Simulation summary

Task: estimate the SevenNet-l3i5 (machine-learned potential) result for Ta3Ni (Pm-3n).
Answer: Voigt–Reuss–Hill shear modulus 61.18 GPa, isotropic Young's modulus in the Voigt–Reuss–Hill (VRH) scheme 166.5 GPa, elastic constant C11 329.9 GPa, elastic constant C12 133.3 GPa, elastic constant C44 44.10 GPa and Hill-averaged Poisson ratio 0.360

Task: estimate the DFT-HSE06 result for TaNiGa (I4mm).
Answer: calculated E_gap 0.00 eV

Q: What does DFT-PBEsol give for PdPtF₆ (R-3)?
A: The V/N is 13.4 Å³/atom.
Experiment gives it a volume of 13.11 Å³/atom (diffraction).

Q: What does DFT-r2SCAN give for Cd₃SnS₄ (I-42m)?
A: The V/N is 27.3 Å³/atom.

Task: estimate the SCAN result for Si₂Te (Cmcm) (at 4 gigapascals).
Answer: density of states within about 0.2 eV of the Fermi energy 0.147 states/eV per atom

Q: What does DFT-PBEsol give for Ga₃AlN₂P₂ (Cmm2)?
A: The V/N is 15.2 Å³/atom.

Task: estimate the HSE06+D3 result for ZrAs₂O₆F₂ (P-3m1).
Answer: lowest zone-centre optic mode frequency (negative when imaginary) -30.68 cm⁻¹

Q: What does DFT-r2SCAN give for Ba₅Sb₄O₁₅ (P-3m1)?
A: The volumetric mass density is 6.787 g/cm³, the average nearest-neighbor distance is 2.108 Å, the a-axis lattice constant is 5.807 Å, the lattice parameter c is 11.84 Å and the average first-shell bond length around the Sb site is 1.976 Å.

Q: What does DFT-PBEsol give for LiCu₂Ge (Fm-3m)?
A: The electrical resistivity at 300 K is 6.7 micro-ohm cm.

Q: What does DFT-PBEsol give for Mg₂AuAg (I-4m2)?
A: The electrical resistivity at 300 K is 5.2 micro-ohm cm.

Task: estimate the HLE17 result for GaB4P4Sb (I-4).
Answer: average electron effective mass 0.36 m₀

Q: What does DFT-r2SCAN give for Pd₂InF₈ (C2/m) (under uniaxial strain of -0.5% in the [010] direction)?
A: The a-axis lattice constant is 9.040 Å, the b-axis length is 6.826 Å, the lattice parameter c is 4.932 Å, the volumetric mass density is 5.312 g/cm³, the average nearest-neighbor distance is 1.970 Å and the smallest first-neighbour distance of indium is 2.065 Å.